First-principles data

Experiment gives SrClF (P4/nmm) a volume of 19.74 Å³/atom (diffraction). Calculations on SrClF (F-43m) with PET-OMAD-S (machine-learned potential) yield a cell volume per atom of 22.3 Å3/atom.